First-principles data

N2 Pb2 Sc3 in P3̄m1, #164 | r2SCAN | volume 17.6 Å³ per atom
Al20 Ni11 Ru11 Te2 in P4̄m2, #115 | r2SCAN | volume 12.9 Å³ per atom
lithium aluminum telluride in Pna2₁, #33 | r2SCAN+rVV10 | volume 29.8 Å³ per atom
Cu1 Mg31 N32 Nb1 Ti7 in P1, #1 | r2SCANh | volume 11.9 Å³ per atom
Al2 As2 Ba1 in P2₁/c, #14 | LDA | volume 24.4 Å³ per atom
MgBeSe2 in I-42d | r2SCAN | volume 21.3 Å³ per atom
Hf1 Mo1 O5 in Pnma, #62 | r2SCAN | volume 15.6 Å³ per atom
Ge2 Pt3 in Pnma, #62 | r2SCAN | volume 17.2 Å³ per atom
wurtzite-derived zinc antimony nitride | HSEsol | volume 12.6 Å³ per atom
Bi5 Se16 Zr5 in Cm, #8 | rev-vdW-DF2 | volume 27.0 Å³ per atom
TiS in P-6m2 | r2SCAN | volume 14.8 Å³ per atom; vs experiment: TiS (R-3m): volume 14.86 Å³/atom (diffraction)
Mg1 Ru2 Zr1 in Fm3̄m, #225 | r2SCAN | volume 16.0 Å³ per atom